Computed values

formula & symmetry & system & measured & method & remark & top zone-centre optical mode [cm⁻¹] \\
\hline
Be$_2$ZnHgS$_4$ & P$\bar{4}$2m, No. 111 & ε$_{biax}$ = +1% in the (001) plane & - & HSE06 & without LO-TO splitting & 537 \\
SnTe & R$\bar{3}$m, No. 166 & +1.5% (0001) biaxial strain, out-of-plane dimension fixed & - & r²SCAN+rVV10 & without LO-TO splitting & 165 \\
VWMo$_2$Si$_8$ & P4/mmm, No. 123 & - & - & HSE06 & without LO-TO splitting & 453 \\
HfZrSe$_2$Te$_2$ & C2/m, No. 12 & ε$_{biax}$ = -0.8% in the (100) plane & - & rVV10 & without LO-TO splitting & 217 \\
Cs$_2$CaZn$_2$Se$_3$S & Cm, No. 8 & - & - & r2SCAN & without LO-TO splitting & 252 \\
Ga$_2$Sc$_2$AlN$_5$ & R3m, No. 160 & under an applied pressure of 6 GPa & - & r2SCAN & without LO-TO splitting & 755 \\
Au2AgAl & Immm & - & - & SevenNet-0 (machine-learned potential) & without LO-TO splitting & 224 \\
K2MnI5Br & I4mm & - & - & r2SCAN & without LO-TO splitting & 244 \\
monoclinic In$_2$Ge$_2$O$_7$ & - & - & - & PBEsol & doubtful: the result may have an error that comes from the set-up or the analysis; without LO-TO splitting & 979 \\
LaP$_2$O$_4$I & P4/mmm, No. 123 & - & - & MACE-MPA-0 (machine-learned potential) & without LO-TO splitting & 445 \\
Sr$_4$SeS$_5$ & Cm, No. 8 & - & - & PBEsol & without LO-TO splitting & 385 \\
CdHfN$_2$ & I4$_1$/amd, No. 141 & lattice parameters set to MgHfN$_2$ values & - & r2SCAN & without LO-TO splitting & 628 \\
CaScCu$_2$Pb$_2$ & P$\bar{3}$m1, No. 164 & - & - & PET-OMat-S (machine-learned potential) & without LO-TO splitting & 199 \\
K3NaMoWO8 & P3m1 & +1% uniaxial strain along [11-20] & - & PBEsol & doubtful: the cells may differ in a second way, such as a distortion that only some of them made, so their differences needn't come from the stated change; without LO-TO splitting & 939 \\
LiZn2GaO4 & I-42m & - & - & PET-MAD-S 1.6 (machine-learned potential) & without LO-TO splitting & 642 \\
stishovite (SiO$_2$) & P4$_2$/mnm, No. 136 & -2% axial strain in the [100] direction & unstrained SiO2 (rutile (stishovite), P42/mnm): highest zone-centre phonon 967 cm⁻¹ (Raman scattering) & r2SCAN & without LO-TO splitting & 970 \\